At the r2SCAN meta-GGA level, Cr3GaO (chromium gallium oxide) [Pm-3m] (at a pressure of 15 GPa) shows a volume per atom of 10.5 A^3/atom.
According to HSE06 hybrid DFT, ZnO [P4/mmm] (+2.4% biaxial strain in the (001) plane) (remark: doubtful: the step to a band edge, which was taken from another method's bands, may not hold here) has a theoretical minimum direct energy gap of 3.168 eV. In experiments on unstrained ZnO (P63mc), the band gap is 3.44 eV (0 K, direct).
At the SCAN level, the Ag-Cu-In compound AgCuIn [I4mm] ([001] axis strained uniaxially by +1%) shows a near-Fermi-level density of states (DOS, window half-width ≈ 0.2 eV) of 0.235 states/eV per atom and an average band velocity magnitude at EF of 12.66 10⁵ m/s.
At the PET-MAD-S 1.6+D3(BJ) (machine-learned potential) level, W3MoS8 (tungsten molybdenum sulfide) [Imm2] ([100] axis strained uniaxially by -1.5%) shows a ΔE vs. the undeformed cell of 3.234 meV/atom and an axial stress under uniaxial loading (tensile positive) of -3.761 GPa.
According to DFT-LDA, the Cu-Co-Pt-Ni compound CuCoPtNi [Pmmm] has a N(EF) of 1.410 states/eV per atom, an average band velocity magnitude at EF of 2.531 10⁵ m/s, a spin polarisation of the electronic states near the Fermi level of -61.01 % and a maximum spin magnetic moment on a single atom of 1.627 μB.
According to r2SCAN meta-GGA, Sn2CGe [P-4m2] has a volume per atom of 21.9 A^3/atom.
According to DFT-LDA, SrCdAlSi2 (strontium cadmium aluminum silicide) [P3m1] has a near-Fermi-level density of states (DOS, window half-width ≈ 0.2 eV) of 0.409 states/eV per atom.
According to PBE+U, Rb3CrF7 (rubidium chromium fluoride) [P4/mbm] has a maximum spin magnetic moment on a single atom of 2.000 μB.
At the WC level, WMoO4 (tungsten molybdenum oxide) [Cmmm] (at a pressure of 8 GPa) shows a near-Fermi-level density of states (DOS, window half-width ≈ 0.2 eV) of 0.273 states/eV per atom.
At the AM05 level, Cd4SSe2Te [Cm] (-3% uniaxial deformation along [010], cell otherwise fixed) shows a mh* (harmonic average over directions) of 0.172 m₀.
According to GGA-PBE, Dy4NiAs [P4/mcc] has an E_f of -0.55 eV/atom.
According to r2SCAN meta-GGA, AlPS4 [P-42c] (+3% biaxial strain in the (001) plane) has a theoretical minimum direct energy gap of 3.097 eV.
At the GGA-PBEsol level, Ta3NbS10 (tantalum niobium sulfide) [P4mm] (remark: doubtful: it includes the strain energy of another functional's geometry) shows an E_f of -0.49 eV/atom.
According to r²SCAN+rVV10, Pb4Sb2S5Te2 [R-3m] ([1-100] axis strained uniaxially by -0.8%) has a unit cell dimension a of 4.163 Å, a cell parameter along the c axis of 71.48 Å, a mass per unit volume of 6.876 g/cm3, a ⟨dNN⟩ of 2.951 Å, a smallest first-neighbour distance of antimony of 2.927 Å and a d_max from Sb to its first coordination shell of 2.970 Å.
At the r2SCAN meta-GGA level, the Ag-Ga compound AgGa3 [P63/mmc] (remark: doubtful) shows a near-Fermi-level density of states (DOS, window half-width ≈ 0.2 eV) of 0.336 states/eV per atom.
According to DFT-LDA, WN (tungsten nitride) [P63/mmc] has an incompressibility of 408 GPa. Experimentally, WN (P-6m2) has a bulk modulus of 383 GPa.
At the HSE06@PBE level, LaAgSeTe [R3m] shows a theoretical electronic band gap of 2.45 eV.
According to HSE06@PBE, MgZn3O4 (magnesium zinc oxide) [I-42m] ((100) plane strained biaxially by -1.5%) has a theoretical minimum direct energy gap of 2.992 eV. When Mg0.25Zn0.75O (alloy, wurtzite, P63mc) is measured, the band gap is 3.8 eV (film, 300 K, optical absorption).
According to GGA-PBE, Ge3Sn3N8 [C2] has a theoretical minimum direct energy gap of 0.499 eV.
According to GGA-PBEsol, LaH2F [P6/mmm] has an incompressibility of 59 GPa.
At the GGA-PBEsol level, a two-dimensional (2D) nanosheet of PbTaVS6 (lead tantalum vanadium sulfide) shows an electron affinity of 5.55 eV.
At the GGA-PBEsol level, Hf4C3N [R-3m] ((11-20) plane strained biaxially by +1.2%) shows a strain perpendicular to the (11-20) plane of -0.574 %.
According to GGA-PBEsol, NaMgAs (sodium magnesium arsenide) [P4/nmm] ((001) plane strained biaxially by -2.25%) has a volume per atom of 22.1 A^3/atom. In experiments on unstrained NaMgAs (P4/nmm), the volume is 23.18 Å³/atom (diffraction).
According to HSE06@PBE, WMoS4 (tungsten molybdenum sulfide) [P-3m1] has a theoretical minimum direct energy gap of 2.068 eV. Experiment gives Mo0.5W0.5S2 (alloy, P63/mmc) a smallest direct gap of 1.86 eV (300 K, A exciton transition energy, exciton binding not added).
At the GGA-PBE level, the Li-Sr-Fe compound Li2SrFe2 [P63/mmc] shows a volume per atom of 19.2 A^3/atom.
According to PBE+D3(BJ), ZrS2 (zirconium sulfide) [Fm-3m] has an E_f of -1.43 eV/atom. Measurements on ZrS2 (P-3m1) find a formation enthalpy of -135.3 kcal/mol (298 K).
At the DFT-LDA level, NbWS3Se [P3m1] ((0001) plane strained biaxially by +2%) shows a near-Fermi-level density of states (DOS, window half-width ≈ 0.2 eV) of 0.472 states/eV per atom.
At the GGA-PBE level, Ag2GaAlO4 [P-6m2] (+0.8% biaxial strain in the (10-10) plane) shows a ΔE vs. the undeformed cell of 1.468 meV/atom and an average in-plane normal stress (+ tensile, − compressive) of 2.682 GPa.
At the GGA-PBEsol level, Ga2PAs [Pmn21] (+2% biaxial strain parallel to (001), zero out-of-plane strain) shows a theoretical electronic band gap of 0.73 eV. When unstrained Ga2PAs (alloy, F-43m) is measured, the band gap is 2.0 eV (300 K).
At the GW (G0W0 from PBE) level, beta-MgCl2 [P-3m1] shows a theoretical minimum direct energy gap of 8.217 eV. As measured, MgCl2 (R-3m) has a band gap of 9.2 eV.
At the r2SCAN meta-GGA level, Ta2Nb3C5 [R-3m] shows a near-Fermi-level density of states (DOS, window half-width ≈ 0.2 eV) of 0.339 states/eV per atom.
At the GGA-PBEsol level, the Mn-Co compound MnCo7 [P4/mmm] ((001) plane strained biaxially by +1.2%) shows a volume per atom of 10.5 A^3/atom.